Task: estimate the SevenNet-0 (machine-learned potential) result for InAlO3 (space group R3c).
Answer: elastic stiffness c44 71.96 GPa, highest phonon frequency at q = 0 for the cell used in the calculation 649.2 cm-1, Poisson's ratio ν$_H$ in the Hill approximation 0.284, speed of sound (longitudinal, polycrystalline) 6.722 km s⁻¹, transverse acoustic velocity v$_T$ in polycrystalline form 3.692 km s⁻¹ and Debye temperature from elastic constants 558.5 K

Task: estimate the SevenNet-l3i5 (machine-learned potential) result for $\mathrm{V_{Ca}}^{0}$ in SrCaTi$_2$O$_6$ (space group I$\bar{4}$2m, tetragonal) (pure-element reservoirs, 40-atom supercell).
Answer: energy of formation 8.1 eV

Q: What does DFT (LDA) give for the ZrTiGe$_2$Si$_2$ (100) surface (space group C2, monoclinic) (8.7 Å thin film)?
A: The work function φ is 4.3 eV.

Q: What does r2SCANh give for $\mathrm{Ge_{Si}}$ in TiSiN$_2$O (space group Cc, monoclinic) (1 in every 6 substituted)?
A: The calculated widest band gap in the vicinity of the Fermi level is 3.652 eV and the calculated electronic gap between occupied and empty levels is 3.652 eV.

Q: What does DFT-PBEsol give for the NaAlGe (100) surface (space group P4/nmm, tetragonal) (4.2 Å thin film)?
A: The electron affinity (EA) is 3.0 eV.

Task: estimate the DFT-PBEsol result for the (11-20) surface of GaAlNAs (space group P3m1) (3.6 Å film).
Answer: nearest-neighbor distance averaged over all atoms 1.959 Å, slab thickness between the outermost nuclei 2.905 Å and shortest interatomic distance d$_{min}$ 1.801 Å

Task: estimate the DFT-PBE result for the titanium orthosilicate (010) surface (space group Cmmm, orthorhombic) (12.5 Å thin film).
Answer: electron affinity (EA) 6.5 eV

Q: What does HSE06@PBE give for an ultrathin sheet of ordered Bi$_2$S$_{0.5}$Se$_{2.5}$ (space group Pm, monoclinic) (2-layer slab)?
A: The calculated minimum direct band gap is 0.938 eV.

When PbS (Fm-3m) is measured, the ionisation energy is 5 eV (photoemission threshold).
Q: What does DFT-PBEsol give for the (001) surface of rock-salt PbS (space group Fm-3m) (14.6 Å film)?
A: The E$_{vac}$ − E$_{VBM}$ is 4.3 eV.

Experimentally, C (single-layer graphene, P63/mmc) has a work function of 4.57 eV (monolayer).
Task: estimate the DFT-HSE06 result for an ultrathin sheet of rhombohedral graphite (carbon) (2-layer slab) (remark: doubtful).
Answer: work function φ 4.3 eV

Q: What does DFT-PBEsol give for $\mathrm{Al_{Si}}$ in WSiC$_2$ (space group R3m, rhombohedral) (1 in every 7 substituted)?
A: The substitutional energy is 0.2 eV.

Task: estimate the DFT (LDA) result for CsMgCl3 (space group P63/mmc).
Answer: volume per atom 26 Å³/atom